* κ-aluminium trifluoride: DFT-r2SCAN incompressibility 120 GPa; vs experiment: AlF3 (R-3c): bulk modulus 53.06 GPa (powder, 295 K, diamond-anvil X-ray diffraction)
* dolomite-type BaTi(BO3)2 (R-3): DFT-r2SCAN incompressibility 106 GPa